Computed values

CuAlSe2 (P42/m), +0.75% biaxial strain in the (001) plane / r2SCAN meta-GGA / volume: 26.8 Å³/atom [expt.: unstrained CuAlSe2 (I-42d): volume 21.54 Å³/atom (diffraction)]
calcium acetylide (P4₂/mnm, #136) / r2SCAN+rVV10 / volume: 17.0 Å³/atom [expt.: CaC2 (P-1): volume 16.32 Å³/atom (diffraction)]